mBJ predicts that SnAl₂Ga₂O₈ (C2/m, no. 12) (+3% uniaxial strain along [001], other dimensions held) has a calculated Eg (direct) of 4.198 eV.
DFT-LDA gives PbCl₂ (Fm-3m, no. 225) (+1.5% uniaxial strain along [110]) a calculated Eg of 3.0 eV. Measurements on PbCl2 (Pnma) find a band gap of 4.86 eV (probably a direct gap, at an unstated temperature, from optical spectra, on microcrystals embedded in NaCl).
DFT (PBEsol) gives Mn₂CrSe₃ (C2/m, no. 12) a calculated Eg of 0.0 eV.
DFT (PBE) predicts that InAgS₂ (R-3m, no. 166) has a formation energy per atom of -0.3 eV/atom.
DFT (PBE) gives ordered GaP₀.₅As₀.₅ (Cm, no. 8) (+4.5% biaxial strain in the (001) plane) (remark: doubtful: the gap is so narrow that the bands may be crossed or inverted) a calculated Eg (direct) of 0.128 eV. As measured, GaP0.5As0.5 (alloy, F-43m) has a smallest direct gap of 2.04 eV (polycrystal, 1e+17 carriers per cm³, 300 K, electroreflectance).
DFT (PBE) gives FeCr₄CuS₈ (F-43m, no. 216) a near-Fermi-level density of states (DOS, window half-width ≈ 0.4 eV) of 0.325 states/eV per atom, a spin polarization ratio near the Fermi energy of 78.26 % and a maximum site-projected spin moment of 3.176 Bohr magnetons. Experimentally, it has an ordered moment of 3.06 μB (powder, for Fe, neutron diffraction).
GLLB-SC predicts that Sn₃HfS₂Se₆ (P3m1, no. 156) has a mh* (harmonic average over directions) of 1.409 m_e.
DFT (PBE) predicts that SnRuSe4 (Cmmm) has a ρ of 6.010 g/cc, an avg. NN distance rNN of 2.536 Å, a lattice constant a of 8.566 Å, a b of 8.590 Å, a c-axis lattice parameter of 4.022 Å and an avg. NN distance at the Sn site (6 neighbors) of 2.722 Å.
DFT (PBEsol) predicts that ordered ZrGe₀.₅Si₀.₅O₄ (Cmm2, no. 35) has a lowest ω_opt(Γ) (< 0 if imaginary) of -32.06 cm^-1.
revPBE gives FeMgTe₂ (P-4m2, no. 115) (remark: not the ground state) a magnetic moment of 1.0 μ_B/atom.
MACE-MPA-0 (machine-learned potential) predicts that HgAlGaS4 (P2) (+4.5% shear strain between [010] and [100]) has a ΔE vs. the undeformed cell of 4.636 meV/atom and a shear stress component of 1.394 GPa.
PBE+D3 gives MgZn4O5 (R3m) a calculated Eg of 1.0 eV. Measurements on Zn0.8Mg0.2O (alloy, wurtzite, P63mc) find an optical gap of 3.75 eV (film, 300 K, nominal composition, Mg fraction 0.1725 by EDX, Tauc plot of absorption).